{"formula": "post-perovskite CaIrO3", "measured": "volume = 11.34 Å³/atom (diffraction)", "xc": "BLYP", "mean atomic volume [Å^3/atom]": 12.0}
{"formula": "Ba4B11O20F", "sg": "Cmc21", "measured": "volume = 12.04 Å³/atom (296 K, diffraction)", "xc": "PBE0", "mean atomic volume [Å^3/atom]": 12.2}
{"formula": "IrSe2", "sg": "Pnma", "measured": "volume = 19.35 Å³/atom (diffraction)", "xc": "r2SCANh", "mean atomic volume [Å^3/atom]": 19.6}
{"formula": "MoBr3", "sg": "Pmmn", "measured": "volume = 28.70 Å³/atom (298 K, diffraction)", "xc": "vdW-DF-cx", "mean atomic volume [Å^3/atom]": 28.2}
{"formula": "Ni2P", "sg": "P-62m", "measured": "volume = 11.17 Å³/atom (diffraction)", "xc": "r2SCAN+D4", "mean atomic volume [Å^3/atom]": 10.8}
{"formula": "B2 TiCo", "sg": "Pm-3m", "xc": "MACE-MPA-0 (a learned potential that was trained on PBE), at its own relaxed structure and not DFT's", "mean atomic volume [Å^3/atom]": 13.3}
{"formula": "Ce3Al", "sg": "P63/mmc", "measured": "volume = 29.27 Å³/atom (diffraction)", "xc": "r2SCAN+rVV10", "mean atomic volume [Å^3/atom]": 25.8}
{"formula": "Cs3Bi2I6Cl3", "sg": "P-3m1", "xc": "PBE+D3", "mean atomic volume [Å^3/atom]": 42.1}